GaIn2Se2S (space group P3m1), P-for-Se substitution (site 2 of 4), 1 in 16
functional: HSE06+D3(BJ)
computed widest gap in the density of states around EF: 0.981 eV
computed energy of the lowest unoccupied state relative to the highest occupied state: 0.000 eV
net spin magnetisation per cell: 1 μB
maximum local spin moment: 0.236 μB

Ba2PI (space group R-3m), neutral P antisite on the I site, 28-atom cell
functional: HSE12
computed widest gap in the density of states around EF: 1.514 eV
net spin magnetisation per cell: 2 μB
maximum local spin moment: 0.560 μB

zinc-blende GaN (space group F-43m), Cu-for-Ga substitution, 1 in 16
functional: DFT-HSE06
remark: doubtful: the run may have ended in a false, metastable or unconverged electronic or spin state
computed widest gap in the density of states around EF: 2.184 eV
computed energy of the lowest unoccupied state relative to the highest occupied state: 0.000 eV
net spin magnetisation per cell: 0.250 μB
maximum local spin moment: 0.119 μB
experiment: undoped GaN (zincblende, F-43m): band gap = 3.3 eV (0 K, direct)

wurtzite ZnTe (space group P63mc), Sn substituting for Zn, 1 in 18
functional: DFT (LDA)
computed widest gap in the density of states around EF: 0.550 eV
computed energy of the lowest unoccupied state relative to the highest occupied state: 0.550 eV
experiment: ZnTe (P63mc): band gap = 2.3 eV (nanostructure, micro-photoluminescence of single nanowires at room temperature)

GaInCuAgSe4 (space group I-4), Hg-for-In substitution, 1 in 4
functional: r²SCAN+D3(BJ)
computed widest gap in the density of states around EF: 0.399 eV
computed energy of the lowest unoccupied state relative to the highest occupied state: 0.000 eV

wurtz-kesterite SnCoLi2S4, Fe-for-Co substitution, 1 in 4
functional: r²SCAN0
computed widest gap in the density of states around EF: 3.917 eV
computed energy of the lowest unoccupied state relative to the highest occupied state: 3.917 eV
net spin magnetisation per cell: 13 μB
maximum local spin moment: 3.608 μB
experiment: undoped SnCoLi2S4 (monoclinic, Pc): band gap = 2.42 eV

Zn7SSe6 (space group Imm2)
functional: DFT-r2SCAN
computed widest gap in the density of states around EF: 1.911 eV
computed energy of the lowest unoccupied state relative to the highest occupied state: 1.911 eV

rorisite (CaFCl) (space group P4/nmm), neutral F vacancy, under +1.2% of biaxial strain in the (001) plane, 24-atom cell
functional: r²SCAN+rVV10
computed widest gap in the density of states around EF: 4.212 eV
computed energy of the lowest unoccupied state relative to the highest occupied state: 1.145 eV

Ta2O5 (space group Cmmm)
functional: DFT-r2SCAN
computed widest gap in the density of states around EF: 2.686 eV
computed energy of the lowest unoccupied state relative to the highest occupied state: 2.686 eV
experiment: Ta2O5 (phase not stated): band gap = 4.0 eV (approximate)

Mo2SSeTe2 (space group Pm)
functional: DSH
computed widest gap in the density of states around EF: 1.069 eV
computed energy of the lowest unoccupied state relative to the highest occupied state: 1.069 eV

HfSiC2 (space group P3m1), neutral Si antisite on the Hf site (site 3 of 4), 48-atom cell
functional: B3LYP
computed widest gap in the density of states around EF: 2.115 eV
computed energy of the lowest unoccupied state relative to the highest occupied state: 2.115 eV

Bi3Sb3Se2Te7 (space group P3m1)
functional: HSE06+D3(BJ)
remark: doubtful: the k-mesh, or the interpolation on it, may be too coarse
computed widest gap in the density of states around EF: 0.369 eV

ZrHf3S6Se2 (space group Pm), neutral Hf vacancy (site 3 of 3), 24-atom cell
functional: HSEsol
computed widest gap in the density of states around EF: 1.558 eV
computed energy of the lowest unoccupied state relative to the highest occupied state: 1.558 eV

ZnHg2CdTe4 (space group P1)
functional: DFT-HSE06
computed widest gap in the density of states around EF: 0.745 eV
computed energy of the lowest unoccupied state relative to the highest occupied state: 0.745 eV

NiMgO2 (space group Pmmm), F-for-O substitution (next to 4 Mg and 2 Ni), 1 in 24
functional: DFT-HSE06
remark: doubtful
computed widest gap in the density of states around EF: 0.704 eV

In2S2Te (space group I41md), P-for-S substitution, 1 in 12
functional: DFT-HSE06
remark: doubtful
computed widest gap in the density of states around EF: 1.698 eV
net spin magnetisation per cell: 0.999 μB
maximum local spin moment: 0.315 μB

wolframite-type TaScO4, Ir-for-Ta substitution, 12.5% Ir
functional: DFT-r2SCAN
computed widest gap in the density of states around EF: 2.070 eV
computed energy of the lowest unoccupied state relative to the highest occupied state: 0.472 eV

Sn3Ge3Si10 (space group Cm), As substituting for Ge (site 1 of 3), 1 in 6
functional: DFT-HSE06
computed widest gap in the density of states around EF: 0.548 eV
computed energy of the lowest unoccupied state relative to the highest occupied state: 0.000 eV

Na2BSO4F3 (space group P-1)
functional: DFT-HSE06
computed widest gap in the density of states around EF: 7.814 eV
computed energy of the lowest unoccupied state relative to the highest occupied state: 7.814 eV

BaSn5Te6 (space group C2/m), neutral Te vacancy (site 1 of 2), 36-atom cell
functional: DFT-HSE06
computed widest gap in the density of states around EF: 0.331 eV
computed energy of the lowest unoccupied state relative to the highest occupied state: 0.331 eV

Zn2CdMg3O6 (space group Pmm2)
functional: DFT-HSE06
computed widest gap in the density of states around EF: 2.714 eV
computed energy of the lowest unoccupied state relative to the highest occupied state: 2.714 eV

Al5ScN6 (space group P3m1)
functional: DFT-HSE06
computed widest gap in the density of states around EF: 4.348 eV
computed energy of the lowest unoccupied state relative to the highest occupied state: 4.348 eV

Hg3S2Se (space group Cm)
functional: DFT-HSE06
computed widest gap in the density of states around EF: 0.239 eV
computed energy of the lowest unoccupied state relative to the highest occupied state: 0.239 eV

sodalite-type Al6Ca4O13, Nb-for-Al substitution, 1 in 12
functional: DFT (LDA)
computed widest gap in the density of states around EF: 3.119 eV
computed energy of the lowest unoccupied state relative to the highest occupied state: 0.918 eV

HfS2, As-for-S substitution in a sheet, 1 in 24
functional: DFT-r2SCAN
computed widest gap in the density of states around EF: 1.310 eV
computed energy of the lowest unoccupied state relative to the highest occupied state: 0.000 eV

AlIn2Sc5N8 (space group P2/m), neutral Sc antisite on the In site (site 2 of 2), 32-atom cell
functional: DD-PBE0
computed widest gap in the density of states around EF: 1.808 eV
computed energy of the lowest unoccupied state relative to the highest occupied state: 1.808 eV

TcSrO3 (space group C2/m), Bi-for-Tc substitution, 1 in 6
functional: DFT-HSE06
computed widest gap in the density of states around EF: 1.603 eV

Mg3Zn5S8 (space group P3m1), neutral S interstitial, 48-atom cell
functional: rVV10
computed widest gap in the density of states around EF: 1.381 eV
computed energy of the lowest unoccupied state relative to the highest occupied state: 1.381 eV

Ba2InGaO5 (space group Ima2), Zn substituting for Ga, 1 in 4
functional: vdW-DF2
remark: doubtful: the moment doesn't fit the electron count, so bands are partly filled on this k-mesh
computed widest gap in the density of states around EF: 1.812 eV
computed energy of the lowest unoccupied state relative to the highest occupied state: 0.000 eV

ScSbSe3, Ge-for-Sb substitution in a sheet, 1 in 4
functional: r²SCAN+rVV10
computed widest gap in the density of states around EF: 0.806 eV
computed energy of the lowest unoccupied state relative to the highest occupied state: 0.000 eV

Ga2HgPo4 (space group I-4), Si-for-Ga substitution (site 1 of 2), 1 in 10
functional: DFT-HSE06
computed widest gap in the density of states around EF: 0.308 eV
computed energy of the lowest unoccupied state relative to the highest occupied state: 0.000 eV

ordered ZnS0.2Te0.8 (space group Cm), Cl-for-Te substitution (site 2 of 2), 1 in 12
functional: WC
computed widest gap in the density of states around EF: 1.085 eV
computed energy of the lowest unoccupied state relative to the highest occupied state: 0.000 eV